DFT results

Compound	Symmetry	Functional	Remark	Result	lab value
trigonal Ag2 Ca1 S2	P3̄m1, no. 164	r²SCAN	-	calculated least direct gap 1.25 eV	-
cubic F6 Ga2 Si1	Fm3̄m, no. 225	HSE06+D3	-	calculated least direct gap 5.46 eV; density 3.54 g/cm³; energy above competing phases 66 meV/atom	-
monoclinic Bi1 Cu2 S4 Y1	P2/m, no. 10	HSE06	-	calculated least direct gap 1.47 eV	-
orthorhombic Ba2 S4 Ti1	Pnma, no. 62	HSE06	-	calculated least direct gap 2.96 eV	-
SrCaNH	R3m	HSE06	-	calculated least direct gap 2.83 eV	-
monoclinic Nb1 Nd1 O6 Ti1	P2₁/c, no. 14	HSE06	4f levels left out	calculated least direct gap 4.38 eV	-
triclinic O4 Sb1 Ta1	P1̄, no. 2	r²SCAN	-	calculated least direct gap 3.07 eV	O4 Sb1 Ta1 (Pna21): band gap 3.7 eV (powder, diffuse reflectance)
monoclinic Mo1 O3	Cc, no. 9	HSE06	-	calculated least direct gap 4.00 eV	Mo1 O3 (orthorhombic alpha-Mo1 O3, Pnma): smallest direct gap 3.2 eV (nanostructure, diffuse reflectance spectroscopy)
PbNiO3	R-3	r²SCAN+U	-	calculated least direct gap 0.34 eV	-
monoclinic K2 Mg2 O6 Te1	C2/m, no. 12	HSE06	-	calculated least direct gap 5.27 eV	-
tetragonal Cs2 I3 K7 O3	P4/mmm, no. 123	r²SCAN	-	calculated least direct gap 1.15 eV	-
tetragonal C1 Ca1 N2	I4/mcm, no. 140	r²SCAN	-	calculated least direct gap 3.56 eV	-
orthorhombic O3 Rb2 Zr1	Cmc2₁, no. 36	HSE06	-	calculated least direct gap 5.14 eV	-
TiP2Se2S4	Fdd2	HSE06	-	calculated least direct gap 2.14 eV	-
rhombohedral C1 F1 K3 O3	R3m, no. 160	HSE06	-	calculated least direct gap 5.82 eV	-
triclinic Cl5 Hg4 Sb1	P1, no. 1	HSE06	-	calculated least direct gap 1.72 eV	-
monoclinic K4 Se14 Zr3	C2/c, no. 15	HSE06	-	calculated least direct gap 2.25 eV	-
tetragonal Ba1 Cs1 I3	P4/nmm, no. 129	HSE06	-	calculated least direct gap 4.47 eV	-
orthorhombic B3 C2 Ca1 N1	Amm2, no. 38	HSE06	-	calculated least direct gap 1.53 eV; density 2.30 g/cm³; energy above competing phases 22 meV/atom	-
rhombohedral N4 Th3	R3̄m, no. 166	HSE06	-	calculated least direct gap 2.86 eV; calculated band gap with spin-orbit coupling 2.25 eV	band gap 1.7 eV
orthorhombic Au1 K1 Se1	Cmcm, no. 63	HSE06	-	calculated least direct gap 3.08 eV; calculated band gap with spin-orbit coupling 2.62 eV	-
orthorhombic Cl1 S1 Sb1	Pnma, no. 62	HSE06	-	calculated least direct gap 2.52 eV; calculated band gap with spin-orbit coupling 2.21 eV	-
monoclinic I1 Ir1 Te1	C2/m, no. 12	r²SCAN+rVV10	-	calculated least direct gap 0.86 eV	-
tetragonal Ca1 F4 Pb1	I4₁/amd, no. 141	HSE06	-	calculated least direct gap 6.30 eV	-